First-principles data

We ran HSE on Sr2CoSbO6 (space group I4/m) (remark: not the ground state; doubtful: the run may have ended in a false, metastable or unconverged electronic or spin state) and found that its net spin moment is 0.00 μB per atom. When NbCr$_2$Se$_5$S (space group Cm, #8) (uniaxially strained by +1% along [010]) is calculated with TM, the net spin moment is 0.57 μB per atom. When Nb$_2$MnTe$_4$ (space group C2/m, #12) (UUD spin structure) is calculated with r²SCAN, the net spin moment is 0.22 μB per atom. When Ni$_3$Co$_3$Ga$_2$ (space group Pmmm, #47) is calculated with r²SCAN, the net spin moment is 0.67 μB per atom. We ran AM05+SOC on Fe3Si2 (space group R-3m) and found that its net spin moment is 0.92 μB per atom. We ran GGA-PBEsol on orthorhombic As₂CaCePd₂ (space group Pmma, no. 51) ([001] axis strained by -2.4%, remaining dimensions unchanged) and found that its net spin moment is 0.03 μB per atom. We ran HSEsol on Eu2ZnH6 (space group P-3m1) and found that its net spin moment is 1.56 μB per atom. When Co$_2$Au$_5$Si (space group Pbam, #55) is calculated with LDA, the net spin moment is 0.20 μB per atom. We ran GGA-PBEsol on MnCo$_2$Ni$_8$ (space group C2/m, #12) and found that its net spin moment is 1.03 μB per atom. We ran rev-vdW-DF2 on TiMnTe4 (space group C2/m) (at 2 GPa) and found that its net spin moment is 0.43 μB per atom. We ran r²SCAN on Ir$_3$Fe$_3$Cu$_2$ (space group Cmmm, #65) ((001)-plane biaxial strain: -1.2%) and found that its net spin moment is 1.38 μB per atom. When Ruddlesden–Popper Sr3V2O7 (space group I4/mmm) is calculated with GGA-PBEsol, the net spin moment is 0.01 μB per atom. When CrIn (space group Fd$\bar{3}$m, #227) is calculated with WC, the net spin moment is 0.00 μB per atom. We ran WC on Hf$_2$CoMg (space group F$\bar{4}$3m, #216) and found that its net spin moment is 0.15 μB per atom. We ran r²SCAN on MnIrCoAl (space group P4/nmm, #129) (uniaxially strained by +0.8% along [001]) and found that its net spin moment is 1.18 μB per atom. When FeCl$_2$ (space group P2$_1$, #4) is calculated with HSE (remark: not the ground state), the net spin moment is 0.00 μB per atom. When FeCl2 (R-3m) is measured, the saturation moment per atom is 1.467 μB (single crystal, in a saturating field, 4.2 K, saturation magnetisation above the metamagnetic transition). We ran N12 on K$_2$CaMnV$_2$O$_8$ (space group P$\bar{3}$m1, #164) and found that its net spin moment is 0.36 μB per atom. When Mn2SnPb3 (space group Fmm2) (+2.4% biaxial strain in the (001) plane) is calculated with rev-vdW-DF2, the net spin moment is 0.97 μB per atom. When La$_2$NiSnO$_6$ (space group P4/mmm, #123) is calculated with revTPSS, the net spin moment is 0.18 μB per atom. We ran mBEEF on C$_4$H$_{12}$Br$_4$FeAs (space group F$\bar{4}$3m, #216) (P = 2 GPa) and found that its net spin moment is 0.23 μB per atom. We ran HSE on T-phase BiFeO$_3$ (uniaxially strained by -1.5% along [100]) and found that its net spin moment is 0.00 μB per atom. In the lab, BiFeO3 (perovskite) shows a saturation moment per atom of 0.01 μB (in a saturating field, 5 K, weak ferromagnetism of canted antiferromagnet, epitaxial film, SQUID magnetometry). When MgVO3 (space group Cmcm) (-3% biaxial strain in the (010) plane) is calculated with PBEsol+SOC, the net spin moment is 0.20 μB per atom. When CoIrF6 (space group R-3) is calculated with GGA-PBEsol, the net spin moment is 0.50 μB per atom. We ran GGA-PBEsol on TiMn$_2$ (space group Fd$\bar{3}$m, #227) (parallel spin alignment) and found that its net spin moment is 0.31 μB per atom. We ran GGA-PBEsol on NbFe$_6$Ir (space group P4/mmm, #123) and found that its net spin moment is 1.68 μB per atom. When Sc$_4$Fe$_3$Pd (space group Cmmm, #65) is calculated with r²SCAN, the net spin moment is 0.58 μB per atom. When Zr4FeIr3 (space group I4/mmm) is calculated with HSE, the net spin moment is 0.27 μB per atom. We ran GGA-PBEsol on Rb$_2$FeSe$_2$ (space group Ibam, #72) and found that its net spin moment is 0.80 μB per atom. We ran r²SCAN on CeWO$_4$ (space group C2/c, #15) and found that its net spin moment is 0.03 μB per atom. When Co$_4$Al$_3$Si (space group P4/mmm, #123) (P = 10 GPa) is calculated with GGA-PBEsol, the net spin moment is 0.12 μB per atom. When Tl2FeSnTe4 (space group I-42m) is calculated with r²SCAN, the net spin moment is 0.00 μB per atom. We ran GGA-PBEsol on TaMnRh$_6$ (space group P4/mmm, #123) and found that its net spin moment is 0.34 μB per atom.